DFT (LDA) gives F incorporated on the O sublattice (4-fold site) in tetragonal Sr2RuHfO6 [I4/m, tetragonal] (16.7% F) (remark: doubtful: the average over energy may be far from the value at the Fermi level itself, and can even change the other way) a density of electronic states g(E) within roughly 0.4 eV on either side of the Fermi level of 0.352 states/eV per atom and a spin polarization near the Fermi level of -46.14 %.

DFT-PBE predicts that neutral antisite In on the Ag sublattice (site 1 of 4) in orthorhombic Ag6InSn [Pmm2, orthorhombic] (32-atom cell) has a density of electronic states g(E) within roughly 0.4 eV on either side of the Fermi level of 0.334 states/eV per atom.

rev-vdW-DF2 gives lautite (CuAsS) a density of electronic states g(E) within roughly 0.4 eV on either side of the Fermi level of 0.107 states/eV per atom.

DFT (r2SCAN) gives neutral antisite Br on the C sublattice in monoclinic YCBr [C2/m, monoclinic] (24-atom cell) a density of electronic states g(E) within roughly 0.4 eV on either side of the Fermi level of 0.202 states/eV per atom.

DFT-PBE predicts that tetragonal Ti3NbN4 [P4/mmm, tetragonal] has a density of electronic states g(E) within roughly 0.4 eV on either side of the Fermi level of 0.453 states/eV per atom.

DFT-PBEsol gives trigonal Ba3ZrNb2O9 [P-3m1, trigonal] a density of electronic states g(E) within roughly 0.4 eV on either side of the Fermi level of 0.224 states/eV per atom.

r²SCAN+SOC gives Cd incorporated on the Pd sublattice in tetragonal LaPd2As2 [I4/mmm, tetragonal] (1 in 10) a density of electronic states g(E) within roughly 0.4 eV on either side of the Fermi level of 0.360 states/eV per atom.

DFT-PBEsol gives monoclinic V2TaMoC4 [C2/m, monoclinic] a density of electronic states g(E) within roughly 0.4 eV on either side of the Fermi level of 0.484 states/eV per atom.

DFT-PBE gives a neutral vacant Ti site in trigonal TiCoNiSi6 [P3m1, trigonal] (36-atom cell) a density of electronic states g(E) within roughly 0.4 eV on either side of the Fermi level of 0.321 states/eV per atom.

DFT (LDA) gives a sheet of Pb2Sn2Se5S a density of electronic states g(E) within roughly 0.4 eV on either side of the Fermi level of 0.298 states/eV per atom and a mixing energy relative to isostructural PbSnSe3 and PbSnS3 sheets of 4.972 meV atom⁻¹.

PW91 predicts that Se substituting for S (3-fold site) in Mo6SnS8 [R-3] (12.5% Se) (remark: doubtful) has a density of electronic states g(E) within roughly 0.4 eV on either side of the Fermi level of 0.474 states/eV per atom.

DFT (r2SCAN) predicts that neutral antisite C on the Si sublattice in rhombohedral TaSiC2 [R3m, rhombohedral] (28-atom cell) has a density of electronic states g(E) within roughly 0.4 eV on either side of the Fermi level of 0.344 states/eV per atom.

DFT-PBE gives a neutral Ni vacancy in pyrite-type NiAs2 [Pa-3] (24-atom cell) a density of electronic states g(E) within roughly 0.4 eV on either side of the Fermi level of 0.431 states/eV per atom.

DFT (r2SCAN) predicts that SnSi3C2Ge2 [Pmm2] (under +3% of biaxial strain in the (001) plane (on the ordered crystal's own axes)) has a density of electronic states g(E) within roughly 0.4 eV on either side of the Fermi level of 0.214 states/eV per atom.

DFT (LDA) predicts that a neutral Al self-interstitial in trigonal Ga3Al3N5P [P3m1, trigonal] (36-atom cell) has a density of electronic states g(E) within roughly 0.4 eV on either side of the Fermi level of 0.099 states/eV per atom.

As measured, Y2Ru2O7 (Fd-3m) has an ordered moment of 1.36 μB (cubic pyrochlore, for Ru, neutron powder diffraction). DFT-PBE gives cubic Y2Ru2O7 [Fd-3m, cubic] a density of electronic states g(E) within roughly 0.4 eV on either side of the Fermi level of 0.648 states/eV per atom, a spin polarization near the Fermi level of -16.37 % and a largest local magnetic moment (spin contribution) of 0.301 Bohr magnetons.

PBE+SOC gives fcc Ir [Fm-3m, cubic] a density of electronic states g(E) within roughly 0.4 eV on either side of the Fermi level of 1.017 states/eV per atom.

DFT-PBE predicts that Sb incorporated on the Te sublattice in rhombohedral PtTe [R-3m, rhombohedral] (7.14% Sb) has a density of electronic states g(E) within roughly 0.4 eV on either side of the Fermi level of 0.457 states/eV per atom.

DFT-PBE predicts that Heusler LiPd2Ga [Fm-3m, cubic] (remark: doubtful) has a density of electronic states g(E) within roughly 0.4 eV on either side of the Fermi level of 0.362 states/eV per atom.

DFT (LDA) predicts that Ag incorporated on the Li sublattice in β-LiAl [Fd-3m, cubic] (1 in 16) has a density of electronic states g(E) within roughly 0.4 eV on either side of the Fermi level of 0.184 states/eV per atom.

vdW-DF-C09 gives Zr incorporated on the Nb sublattice (8-fold site) in monoclinic Nb2W2Mo [Cm, monoclinic] (10% Zr) a density of electronic states g(E) within roughly 0.4 eV on either side of the Fermi level of 0.583 states/eV per atom.

DFT (r2SCAN) predicts that As incorporated on the S sublattice in hexagonal TaWS2Se2 [P-6m2, hexagonal] (25% As) has a density of electronic states g(E) within roughly 0.4 eV on either side of the Fermi level of 0.430 states/eV per atom.

PBE+D3 gives Cd incorporated on the Al sublattice (next to 12 Al) in trigonal ZnAl2 [P-3m1, trigonal] (1 in 16) a density of electronic states g(E) within roughly 0.4 eV on either side of the Fermi level of 0.372 states/eV per atom.

DFT (r2SCAN) gives a neutral vacant Hf site (site 1 of 2) in monoclinic ordered Hf0.75Zr0.25N [Cm, monoclinic] (40-atom cell) a density of electronic states g(E) within roughly 0.4 eV on either side of the Fermi level of 0.256 states/eV per atom.